{"formula": "CsRbAu intermetallic", "sg": "C2/m, no. 12", "xc": "r2SCAN", "mean atomic volume [A^3/atom]": 57.5}
{"formula": "TlTiTaSe₄ (thallium titanium tantalum selenide)", "sg": "P3m1, no. 156", "xc": "r2SCAN", "mean atomic volume [A^3/atom]": 23.1}
{"formula": "Mn₂Fe₃B₄ (manganese iron boride)", "sg": "Immm, no. 71", "xc": "r2SCAN", "mean atomic volume [A^3/atom]": 9.0}
{"formula": "LiZnSb (lithium zinc antimonide)", "sg": "F-43m, no. 216", "xc": "HSE06", "mean atomic volume [A^3/atom]": 20.6}
{"formula": "senarmontite (Sb₂O₃)", "xc": "r2SCAN", "mean atomic volume [A^3/atom]": 18.0, "expt.": "volume 17.17 Å³/atom (diffraction)"}
{"formula": "Hg₆(AsO₄)(BO₃)", "sg": "R3, no. 146", "xc": "r2SCAN", "mean atomic volume [A^3/atom]": 17.8}
{"formula": "AuSnAs (gold tin arsenide)", "sg": "Cc, no. 9", "xc": "optB86b-vdW", "mean atomic volume [A^3/atom]": 24.7}
{"formula": "ZnNbF₆ (zinc niobium fluoride)", "sg": "Fm-3m, no. 225", "xc": "r2SCAN", "mean atomic volume [A^3/atom]": 16.0}
{"formula": "YCd₂GaS₄ (yttrium cadmium gallium sulfide)", "sg": "P-3m1, no. 164", "xc": "HSE06", "mean atomic volume [A^3/atom]": 24.8}
{"formula": "LiMg₂In₂ intermetallic", "sg": "R-3m, no. 166", "xc": "r2SCAN+rVV10", "mean atomic volume [A^3/atom]": 21.9}
{"formula": "CuSeS", "sg": "P213", "xc": "r2SCAN", "mean atomic volume [A^3/atom]": 17.6}
{"formula": "Ti₃CN₂", "sg": "P6₃/mmc, no. 194", "xc": "r2SCAN", "mean atomic volume [A^3/atom]": 9.7}
{"formula": "Cd3(BO3)2", "sg": "R-3c", "xc": "r2SCAN+rVV10", "mean atomic volume [A^3/atom]": 11.1, "expt.": "Cd3(BO3)2 (Pnnm): volume 11.70 Å³/atom (290 K, diffraction)"}
{"formula": "BeC₂N₃Te", "sg": "C2/m, no. 12", "xc": "r2SCAN+rVV10", "mean atomic volume [A^3/atom]": 15.2}
{"formula": "NaSbP₂S₆", "sg": "P2₁, no. 4", "xc": "r2SCAN", "mean atomic volume [A^3/atom]": 23.8}
{"formula": "MgInCl₃ (magnesium indium chloride)", "sg": "R3m, no. 160", "xc": "r2SCAN", "mean atomic volume [A^3/atom]": 24.8}
{"formula": "Na₄P₂S₆", "sg": "C2/m, no. 12", "xc": "r2SCAN", "mean atomic volume [A^3/atom]": 22.7}
{"formula": "Ca₂Pd₂Cd intermetallic", "sg": "Immm, no. 71", "xc": "PBE", "mean atomic volume [A^3/atom]": 23.2}
{"formula": "BaAg₆O₈Cl", "sg": "Fm-3m, no. 225", "xc": "r2SCAN", "mean atomic volume [A^3/atom]": 15.9}
{"formula": "Mg2BiI", "sg": "R-3m", "xc": "r2SCAN+rVV10", "mean atomic volume [A^3/atom]": 30.9}
{"formula": "La₄As₃Te", "sg": "Pm-3m, no. 221", "xc": "r2SCAN", "mean atomic volume [A^3/atom]": 30.8}
{"formula": "NaIrPbH₆ (sodium iridium lead hydride)", "sg": "P4/nmm, no. 129", "xc": "r2SCAN", "mean atomic volume [A^3/atom]": 11.4}
{"formula": "ThPd₂ intermetallic", "sg": "I4/mmm, no. 139", "xc": "r2SCAN", "mean atomic volume [A^3/atom]": 20.9}
{"formula": "Sr₂Ni₅Ge₃ (strontium nickel germanide)", "sg": "R-3m, no. 166", "xc": "r2SCAN+rVV10", "mean atomic volume [A^3/atom]": 17.3}